Computed values

RbTaNiAs2 in I-4m2 was studied in DFT-HSE06, where its calculated least direct gap equals 0.36 eV.
Within DFT-HSE06, B1 Cu2 Lu1 S4 in No. 121 is found to have a calculated least direct gap of 0.89 eV.
Within DFT-HSE06, Bi1 Li3 in No. 160 is found to have a calculated least direct gap of 1.22 eV.
CuPaO4 in P4/nmm was studied in DFT-HSE06, where its calculated least direct gap equals 2.55 eV.
In experiments on Cs2 I6 Te1 (Fm-3m), the optical gap is 1.52 eV (optical) and the density is 4.83 g/cm³ (K2PtCl6 type, calculated from X-ray cell, X-ray powder diffraction). Within HSEsol, Cs2 I6 Te1 in No. 225 is found to have a calculated least direct gap of 2.17 eV, a calculated band gap with spin-orbit coupling of 1.60 eV, a density of 4.87 g/cm³ and an energy above competing phases of -65 meV/atom.
La2 O4 Se1 Si1 in No. 13 was studied in DFT-PBE, where its calculated least direct gap equals 2.01 eV.
ErCl3 in R32 was studied in DFT-HSE06 (remark: 4f levels left out), where its calculated least direct gap equals 5.79 eV.
CsAgTiO3 in C2/c was studied in DFT-HSE06, where its calculated least direct gap equals 3.19 eV, its density equals 4.76 g/cm³ and its energy above competing phases equals 30 meV/atom.